DFT results

With PBEsol, we obtain for MnCo5Pt2 (space group I4/mmm, No. 139) a computed band gap of 0.00 eV.

Calculations on Sc2AlSiGe (space group Imm2, No. 44) with HSE06 (remark: without LO-TO splitting) yield a highest Γ-point phonon frequency of 389 cm-1.

With LDA, we obtain for Sc2MnAgC (space group P4/mmm, No. 123) ([001] axis strained uniaxially by +1.5%) a net magnetization of 0.00 μB per atom.

Calculations on CdGe3C2 (space group P3m1, No. 156) (pressurized to 5 GPa) with WC yield a computed band gap of 0.00 eV.

With PBEsol, we obtain for HfAu4 (space group I4/m, No. 87) ([001] axis strained uniaxially by +0.5%) a minimum optical phonon frequency ω_min at the Γ point (imaginary modes negative) of 78.74 cm-1.

With mBEEF, we obtain for YTa2Ge2 (space group I4/mmm, No. 139) an average volume per atom of 19.0 Å^3/atom.

Calculations on Y2VAsO8 (space group I-4m2) with HSE06 yield a computed band gap of 5.02 eV.

Calculations on TaRh2 (space group Cmcm, No. 63) (-1.2% (010) biaxial strain) with r2SCAN yield a N(E) within ~0.2 eV of E_F of 0.622 states/eV per atom, a strain energy per atom of 5.238 meV per atom and an average in-plane normal stress (+ tensile, − compressive) of -4.719 GPa.

With r2SCAN, we obtain for CuZnGaSe3 (space group Cm, No. 8) (remark: without LO-TO splitting) a highest Γ-point phonon frequency of 263 cm-1.

Calculations on Ba2PdCuSb2 (space group P-6m2, No. 187) with PBEsol (remark: doubtful) yield a phonon-limited in-plane resistivity ρ_ab at room temperature of 18.10 μΩ-cm and an e-ph coupling constant of 0.226.

Calculations on Ti7Au (space group P4/mmm, No. 123) with mBEEF yield a N(E) within ~0.2 eV of E_F of 1.439 states/eV per atom.

With PET-OMat-S+D3(BJ) (machine-learned potential), we obtain for rock-salt calcium monotelluride (pressurized to 1.5 GPa) a H − H(NiAs-type) of -47.57 meV per atom.

Calculations on Ca6Al3GaAs8 (space group P1, No. 1) with PBEsol (remark: doubtful) yield a static dielectric constant ε_0 of 20.0.

With r2SCAN, we obtain for In6PSb5 (space group C222, No. 21) (pressurized to 1.5 GPa) a length of lattice vector a of 6.382 Å, a cell parameter along the b axis of 19.12 Å, a unit cell dimension c of 6.385 Å, a density of 5.664 g/cm^3, an average nearest-neighbour interatomic distance of 2.707 Å and a minimum first-shell distance around In of 2.586 Å.

Calculations on FeNi3Al4 (space group P4/mmm) with r2SCAN yield a N(E) within ~0.2 eV of E_F of 0.564 states/eV per atom.

With HSE06, we obtain for Sc2MnRu2Sn (space group C2/m, No. 12) a computed band gap of 0.00 eV.

With PBEsol, we obtain for Rb2MgGeO4 (space group I-4, No. 82) a ΔE_f of -2.03 eV per atom.

With SevenNet-0 (machine-learned potential), we obtain for Ge7Sn (space group Cm, No. 8) a minimum optical phonon frequency ω_min at the Γ point (imaginary modes negative) of 42.62 cm-1.

Calculations on Li3TaO4 (space group C2/m) with r2SCAN+D3(BJ)-ATM yield an average volume per atom of 9.2 Å^3/atom. In experiments on Li3TaO4 (C2/c), the volume is 9.43 Å³/atom (293 K, diffraction).

Calculations on thortveitite-type scandium digermanate with PBEsol yield a minimum optical phonon frequency ω_min at the Γ point (imaginary modes negative) of -48.10 cm-1.

Calculations on Zn3S2Te (space group Imm2, No. 44) with LDA yield a CBM effective mass of 0.13 m₀.

With HSE06+D3, we obtain for Br2ICl (space group C2/m, No. 12) (+1.5% (001) biaxial strain) a minimum optical phonon frequency ω_min at the Γ point (imaginary modes negative) of -83.12 cm-1.

With PBEsol, we obtain for Ag2Ga2SSe3 (space group C2) (+1.6% biaxial strain in the (001) plane) (remark: without LO-TO splitting) a highest Γ-point phonon frequency of 320 cm-1.

With PBEsol, we obtain for SrLaZnIn (space group F-43m) a Debye temperature from elastic wave velocities of 214.5 K.